Task: estimate the rev-vdW-DF2 result for a Te-on-Se substitution in lead(II) selenide (Cmcm, #63) (1 of 12 replaced).
Answer: unit cell dimension a 4.303 Å, cell length b 12.06 Å, cell length c 4.493 Å, mean dopant–neighbour distance over the 5 closest atoms 3.185 Å and relative change in volume per atom 1.530 %

Task: estimate the PBEsol result for Pb2SnGe3 (I-4m2, #119).
Answer: unit cell dimension a 4.420 Å and cell length c 18.80 Å

Q: What does PBEsol give for indium(II) telluride (I4/mcm, #140)?
A: The unit cell dimension a is 8.275 Å and the cell length c is 7.029 Å.
Experimentally, InTe (I4/mcm) has a = 8.437, c = 7.139 Å (TlSe type, tetragonal).

Task: estimate the rVV10 result for WTiMo2Te8 (Cm).
Answer: unit cell dimension a 7.299 Å, cell length b 28.08 Å and cell length c 3.631 Å

Task: estimate the PBE+D3(BJ) result for Ag4BrClI2 (I4mm, #107).
Answer: unit cell dimension a 6.314 Å, cell length c 10.77 Å, calculated density 6.195 g/cm3, mean NN distance 2.741 Å and average spacing between adjacent layers 5.383 Å

Q: What does PBEsol give for InGaS3 (R3c)?
A: The unit cell dimension a is 6.354 Å, the cell length c is 17.01 Å, the calculated density is 4.703 g/cm3, the mean NN distance is 2.416 Å and the shortest interatomic distance is 2.385 Å.

Q: What does PBE give for Ag3LiO2 (R-3m, #166)?
A: The unit cell dimension a is 6.689 Å, the cell length c is 7.773 Å, the calculated density is 5.996 g/cm3, the mean NN distance is 1.943 Å and the mean bond length at the Li site for 2-fold coordination is 1.798 Å.
Measurements on Ag3LiO2 (Ibam) find a density of 7.04 g/cm³.

Task: estimate the PBEsol result for an As-on-S substitution (site 2 of 3) in Cd6S5Se (P-3m1, #164) (1 of 15 replaced).
Answer: unit cell dimension a 3.852 Å, cell length c 18.96 Å, mean dopant–neighbour distance over the 6 closest atoms 2.747 Å and relative change in volume per atom 0.588 %

Q: What does PBEsol give for a C-on-N substitution (site 1 of 2) in AlHf4N3 (P63/mmc, #194) (5.56% C doping)?
A: The unit cell dimension a is 3.168 Å, the cell length c is 24.62 Å, the mean dopant–neighbour distance over the 6 closest atoms is 2.224 Å and the relative change in volume per atom is 0.328 %.

Task: estimate the PBE result for a Co-on-Fe substitution in Ni2PdPt3Fe2 (Cmmm, #65) (12.5% Co doping).
Answer: unit cell dimension a 7.338 Å, cell length b 7.704 Å, cell length c 3.873 Å, mean dopant–neighbour distance over the 12 closest atoms 2.683 Å and relative change in volume per atom -0.281 %

Task: estimate the r2SCAN result for a Cu-on-Mg substitution in periclase (magnesia) (1 of 16 replaced).
Answer: unit cell dimension a 4.197 Å, mean dopant–neighbour distance over the 6 closest atoms 2.125 Å and relative change in volume per atom 0.169 %

Q: What does PBEsol give for Ge3C (P-6m2)?
A: The unit cell dimension a is 3.600 Å, the cell length c is 12.38 Å, the calculated density is 5.495 g/cm3, the mean NN distance is 2.115 Å and the shortest interatomic distance is 1.588 Å.

Q: What does PBEsol give for a Mg-on-Al substitution in V2Al3As3 (R32, #155) (16.7% Mg doping)?
A: The unit cell dimension a is 6.872 Å, the cell length c is 9.022 Å, the mean dopant–neighbour distance over the 14 closest atoms is 2.930 Å and the relative change in volume per atom is 1.645 %.

Q: What does PBE give for a Zn-on-Ga substitution (site 4 of 5) in Ga5In2P7 (R3m, #160) (6.67% Zn doping)?
A: The unit cell dimension a is 3.968 Å, the cell length c is 68.73 Å, the mean dopant–neighbour distance over the 4 closest atoms is 2.397 Å and the relative change in volume per atom is -0.435 %.

Task: estimate the PBE+D3(BJ) result for Cl substituting for Te (next to 3 Ga) in InGa3Te2Se2 (P3m1) (1 in 8).
Answer: unit cell dimension a 3.988 Å, cell length c 16.34 Å, mean dopant–neighbour distance over the 3 closest atoms 2.598 Å and relative change in volume per atom -0.071 %

Task: estimate the PBE result for Si4C2SnGe (Pm, #6).
Answer: unit cell dimension a 5.141 Å, cell length b 3.635 Å and cell length c 7.286 Å

Task: estimate the PBE+D3(BJ) result for Bi4S3Te3 (P-1, #2).
Answer: unit cell dimension a 4.189 Å, cell length b 7.132 Å and cell length c 10.08 Å

Task: estimate the PBEsol result for C substituting for N in Ge3N4 (I-43d) (1 in 16).
Answer: unit cell dimension a 6.832 Å, mean dopant–neighbour distance over the 3 closest atoms 1.900 Å and relative change in volume per atom 1.037 %

Q: What does PBE give for FeNi (P4/nmm, #129)?
A: The unit cell dimension a is 2.494 Å, the cell length c is 7.302 Å, the calculated density is 8.374 g/cm3, the mean NN distance is 2.494 Å and the shortest interatomic distance is 2.494 Å.
In the lab, FeNi (tetrataenite, P4/mmm) shows a density of 8.28 g/cm³.

Task: estimate the PBE result for palladium (Fm-3m, #225).
Answer: unit cell dimension a 3.943 Å
When it is measured, a = 3.89 Å (cubic).

Task: estimate the PBE result for GaIn2P2Sb (P3m1, #156).
Answer: unit cell dimension a 4.259 Å, cell length c 10.56 Å, calculated density 4.834 g/cm3, mean NN distance 2.579 Å and shortest interatomic distance 2.547 Å

Q: What does PBEsol give for zinc-blende SiGe?
A: The unit cell dimension a is 5.541 Å, the calculated density is 3.933 g/cm3, the mean NN distance is 2.399 Å and the mean bond length at the Ge site for 4-fold coordination is 2.399 Å.

Q: What does PBE+D3(BJ) give for W substituting for Mo in 2H-MoS2 (P63/mmc) (under +0.75% of biaxial strain in the (0001) plane, 1 in 8)?
A: The unit cell dimension a is 3.173 Å, the cell length c is 12.07 Å, the mean dopant–neighbour distance over the 6 closest atoms is 2.405 Å and the relative change in volume per atom is 0.051 %.

Task: estimate the PBEsol result for a Pt-on-Ni substitution (7-fold site) in PbNi4CaSi2 (P-6m2, #187) (1 of 16 replaced).
Answer: unit cell dimension a 3.910 Å, cell length c 9.500 Å, mean dopant–neighbour distance over the 7 closest atoms 2.571 Å and relative change in volume per atom 1.233 %

Task: estimate the r2SCAN result for a Zn-on-Pt substitution in C15 Pt2Ca (Fd-3m, #227) (1 of 16 replaced).
Answer: unit cell dimension a 7.654 Å, mean dopant–neighbour distance over the 6 closest atoms 2.632 Å and relative change in volume per atom -0.193 %

Task: estimate the PBE result for a Cs-on-K substitution in elpasolite GaKRb2F6 (Fm-3m, #225) (1 of 4 replaced).
Answer: unit cell dimension a 9.111 Å, mean dopant–neighbour distance over the 6 closest atoms 2.674 Å and relative change in volume per atom 4.648 %

Task: estimate the PBE result for SiC7 (Amm2).
Answer: unit cell dimension a 2.671 Å, cell length b 5.404 Å, cell length c 7.689 Å, calculated density 3.356 g/cm3, mean NN distance 1.597 Å and mean bond length at the Si site for 4-fold coordination 1.765 Å

Q: What does PBE+D3(BJ) give for arsenic(III) telluride (C2/m, #12)?
A: The unit cell dimension a is 14.06 Å, the cell length b is 4.033 Å, the cell length c is 9.727 Å, the calculated density is 6.451 g/cm3, the mean NN distance is 2.750 Å and the β (conventional cell) is 96.28 °.
Measurements on it find a = 14.337, b = 4.015, c = 9.887 Å (powder diffraction, on the paper's own axes) and a density of 6.25 g/cm³ (monoclinic).

Q: What does PBE give for a Hf-on-Zr substitution in zirconium monosulfide (Pmmn, #59) (12.5% Hf doping, +1% biaxial strain in the (100) plane)?
A: The unit cell dimension a is 3.548 Å, the cell length b is 3.643 Å, the cell length c is 5.591 Å, the mean dopant–neighbour distance over the 6 closest atoms is 2.662 Å and the relative change in volume per atom is -0.569 %.

Q: What does rev-vdW-DF2 give for HfTiSe4 (P-3m1, #164)?
A: The unit cell dimension a is 3.635 Å and the cell length c is 12.12 Å.

Task: estimate the PBE result for PtNa2O2 (Immm, #71) (with -1.2% equibiaxial strain applied parallel to (001)).
Answer: unit cell dimension a 3.136 Å, cell length b 4.587 Å and cell length c 9.669 Å
Experimentally, PtNa2O2 (Immm) has a = 3.119, b = 4.585, c = 9.588 Å (diffraction, on the paper's own axes).

Q: What does PBEsol give for a (11-20) film of ScInN2 (about 8 Å thick ({110} on the underlying cubic axes))?
A: The unit cell dimension a is 5.519 Å, the cell length b is 5.632 Å, the mean NN distance is 2.171 Å and the distance between the outermost atomic planes is 6.429 Å.